First-principles data

crystal & space group & system & method & result & expt. \\
\hline
monoclinic GaIn3S3Te & Pm & under biaxial strain of -1% in the (001) plane & MS-PBEl & calculated lowest direct bandgap 1.399 eV & - \\
monoclinic AcLaSeTe3Tl2 & C2/m & under biaxial strain of -1% in the (001) plane & HSE06 & calculated lowest direct bandgap 1.946 eV; orientationally averaged effective hole mass (harmonic average) 0.279 m₀; energy difference ΔE with respect to the unstrained lattice 1.216 meV per atom; average in-plane stress (tensile positive) -0.512 GPa & - \\
monoclinic C4H10N2S4 & P21/c & under +4.5% shear between [010] and [001] & DD-RSH-CAM & calculated lowest direct bandgap 2.794 eV & - \\
NaLaIn2I6 & R3 & -3% uniaxial strain along [0001] & r2SCAN & calculated lowest direct bandgap 2.897 eV & - \\
CsRb2BiO4 & I-42m & - & HSEsol & calculated lowest direct bandgap 3.535 eV & - \\
monoclinic CdMg3SeTe4Zn & Cm & - & GW (G0W0 from r²SCAN) & calculated lowest direct bandgap 2.654 eV & - \\
hexagonal CsSe4TlY2 & P-6m2 & - & DSH & calculated lowest direct bandgap 3.471 eV & - \\
monoclinic Ag2CdGeSeTe3 & Cm & - & evGW0@r²SCAN & calculated lowest direct bandgap 0.385 eV & - \\
triclinic C9H5N & P-1 & under biaxial strain of -1.5% in the (010) plane & r²SCAN+rVV10 & calculated lowest direct bandgap 3.169 eV & - \\
ZnCdSe2 & R3m & - & HSE06 & calculated lowest direct bandgap 1.748 eV & ZnCdSe2 (alloy, F-43m): band gap 2.1 eV (experimental value quoted from Adachi's 2009 compilation) \\
Zr3TiS8 & R-3m & - & r²SCAN0 & calculated lowest direct bandgap 2.253 eV & - \\
hexagonal AlLiO2 & P63/mmc & - & HSE06 & calculated lowest direct bandgap 5.654 eV; orientationally averaged effective hole mass (harmonic average) 1.251 m₀ & - \\
CdI2-type S2Si & - & - & r²SCAN+D4 & calculated lowest direct bandgap 2.346 eV & - \\
tetragonal Al4SiSnTe2 & I-4 & at the lattice parameters of Al4SnSiSe2 & HSE06 & calculated lowest direct bandgap 1.378 eV; orientationally averaged effective hole mass (harmonic average) 0.254 m₀ & - \\
cubic Cs2F6LiN & Fm-3m & pressurized to 6 GPa & QSGW & calculated lowest direct bandgap 6.299 eV & - \\
rhombohedral AsBrC & R3m & -1.5% (0001) biaxial strain, out-of-plane dimension fixed & HSE06+D3 & calculated lowest direct bandgap 4.076 eV; orientationally averaged effective hole mass (harmonic average) 1.258 m₀ & - \\